Calculated properties

Within HSE, AgCdAlTe₃ [I4̄2d] is found to have a calculated E_gap of 1.78 eV.
A (111)-oriented surface of Tb₂Co₂In [Cmmm] was studied in r²SCAN, where its WF equals 3.78 eV.
Y₂CoSi₂ [C2/m] was studied in r²SCAN, where its spectral width of the hyperbolic region equals 0.00 eV, its chroma √(a*² + b*²) equals 4, its CIELAB L* equals 73, its colour coordinate a* equals 1, its color coordinate b* equals 4 and its lowest plasma energy Ep over electric-field directions equals 1.97 eV.
Within r2SCAN+U with the gap of HSE06, with independent particles, AlV₃O₆ [C2] is found to have a film k at 193 nm of 0.40 and an optical constant n of the film at a wavelength of 193 nm of 2.22.
MnIn₂F₆ [Imma] was studied in r2SCAN+U, where its average volume per atom equals 18.7 Å^3/atom.
Within r²SCAN, CaZn [Cmcm] is found to have a spectral width of the hyperbolic region of 0.00 eV, a chroma √(a*² + b*²) of 6, a CIELAB L* of 88, a colour coordinate a* of 0.00, a color coordinate b* of 5 and a lowest plasma energy Ep over electric-field directions of 3.72 eV.
Within r2SCAN+rVV10, MoGe2 [Pnma] is found to have an average volume per atom of 15.6 Å^3/atom. Experimentally, MoGe2 (Pnma) has a volume of 15.65 Å³/atom (diffraction).
InSiTe₃ [P3̄1m] was studied in r2SCAN, of the electrons alone, at long wavelengths, where its optical birefringence equals 0.602 and its index of refraction (n) equals 3.319.
A (110)-oriented surface of K₃VO₄ [P2₁3] was studied in r²SCAN, where its E_surf equals 0.34 J/m^2.
RbCO₂N₄ [P1̄] was studied in HSE, where its formation energy equals -0.10 eV atom⁻¹.
PtSe₂ [P3̄m1] was studied in HSE, where its calculated direct band gap equals 1.27 eV.
The (100) surface of rock-salt BaO [Fm-3m] was studied in r²SCAN, where its E_surf equals 0.39 J/m^2.